Simulation summary

compound, space group, system, method, remark, result, lab value
TaB, Pnma, -, PBE, -, mass per unit volume 14.00 g/cm^3; energy above the convex hull of competing phases 4 meV per atom; cohesive energy Ec 8.01 eV atom⁻¹; density of states at the Fermi level 0.20 per eV per atom, "TaB (orthorhombic, Cmcm): density 14.2 g/cm³ (298 K)"
CoRhAs, Pnma, -, PBE, -, volume 13 Å³/atom, volume 12.99 Å³/atom (diffraction)
BeIn2Te4, I-4, -, r2SCAN, -, volume 32 Å³/atom, -
K3CoO2, P42/mnm, -, PBE, -, site magnetic moment (max.) 1.57 μ_B; Js 0.17 T; energetic preference for ferromagnetism over the lowest-lying alternative ordering 0.0 meV per magnetic atom, -
Mn4SnAs3, Pmmn, -, r2SCAN, -, calculated electronic band gap 0.0 eV, -
LiRuO3, R3c, -, r²SCAN+rVV10, -, net spin moment 0.0 μ_B/atom, -
PdRuF6, R-3, -, r2SCAN, -, site magnetic moment (max.) 1.34 μ_B; Js 0.00 T, -
Li2FeScO4, Imma, -, r²SCAN+U, -, site magnetic moment (max.) 4.00 μ_B; Js 0.00 T; energetic preference for ferromagnetism over the lowest-lying alternative ordering -6 meV per magnetic atom, -
Na9PdO5, R3m, -, r2SCAN, -, mass per unit volume 2.95 g/cm^3; energy above the convex hull of competing phases 108 meV per atom; cohesive energy Ec 3.05 eV atom⁻¹; density of states at the Fermi level 0.09 per eV per atom, -
AgBiTe2, R-3m, -, r2SCAN, -, mass per unit volume 7.99 g/cm^3; energy above the convex hull of competing phases 22 meV per atom, "AgBiTe2 (room-temperature phase, hexagonal): density 8.3 g/cm³ (298 K, not thermodynamically stable, X-ray)"
Br, Pm-3m, -, r²SCAN+D3, -, volume 29 Å³/atom, "Br (Cmce): volume 32.99 Å³/atom (170 K, diffraction)"
Ba2AcNbO6, P21, -, r2SCAN, -, net spin moment 0.0 μ_B/atom, -
PtTeSe, P21, -, r²SCAN+D3, -, volume 25 Å³/atom, -
Dy2MgGe2, P4/mbm, -, r2SCAN, -, enthalpy of formation -0.9 eV atom⁻¹, -
RbCr2OSe2, P4/mmm, -, r²SCAN+rVV10, -, site magnetic moment (max.) 2.70 μ_B; Js 0.00 T; Fermi-level spin polarization magnitude 0.0 %; energetic preference for ferromagnetism over the lowest-lying alternative ordering -106 meV per magnetic atom, -
KU2O6, I4/mmm, -, HISS, -, calculated HISS band gap 4.54 eV; calculated HISS minimum direct gap minus fundamental gap 0.02 eV, -
Ba2TiO4, Fmm2, -, r2SCAN, -, mass per unit volume 5.96 g/cm^3; energy above the convex hull of competing phases 15 meV per atom; cohesive energy Ec 6.15 eV atom⁻¹, Ba2TiO4 (P21/c): density 5.3 g/cm³ (pycnometric)
CsRbGeF6, P3m1, -, HSE06, -, net spin moment 0.0 μ_B/atom, -
Ca4SbAsO, I4mm, -, r2SCAN, -, mass per unit volume 3.64 g/cm^3; energy above the convex hull of competing phases 1 meV per atom; cohesive energy Ec 4.28 eV atom⁻¹, -
Ca3IrO6, R-3c, -, r2SCAN, -, mass per unit volume 5.07 g/cm^3; energy above the convex hull of competing phases 30 meV per atom; cohesive energy Ec 5.38 eV atom⁻¹, -
perovskite KNiF3, Pm-3m, -, r²SCAN+rVV10, -, volume 13 Å³/atom, -
K2PdBi2, Cmmm, -, r²SCAN+rVV10, -, mass per unit volume 6.16 g/cm^3; energy above the convex hull of competing phases 99 meV per atom; cohesive energy Ec 2.63 eV atom⁻¹; density of states at the Fermi level 0.45 per eV per atom, -
tavorite-type Fe(SO4)(OH), -, -, PBE, -, volume 11 Å³/atom, -
CsClO4, P4/nmm, -, HSE06, -, calculated smallest direct gap 7.59 eV, -
As2SeS2, Cm, -, r²SCAN+rVV10, -, layer exfoliation energy 14.6 meV/Å^2, -
Li4MgRhO6, C2, -, r2SCAN, -, volume 9 Å³/atom, -
Zr6SiBi2, P-62m, -, PBE, -, calculated electronic band gap 0.0 eV, -
Cs5Y3Cr2S10, P-3m1, -, r²SCAN+rVV10, the magnetic order is undecided, site magnetic moment (max.) 3.01 μ_B; Js 0.00 T; energetic preference for ferromagnetism over the lowest-lying alternative ordering 0.0 meV per magnetic atom, -
HfW3O8, P3m1, -, r2SCAN, -, shear elastic modulus 119 GPa; Young modulus 301 GPa, -
BiCrO3, R3c, -, r2SCAN, -, μ_0M (r2SCAN) 0.00 T, -
Ca2ZnH6, Fm-3m, "gap: HSE06, wavelength: 589, thickness: 500", r2SCAN, -, calculated Kane energy at the minimum direct band gap 0.00 eV, -
Cu3SbI6, P31m, -, HSE06, -, calculated smallest direct gap 2.23 eV, -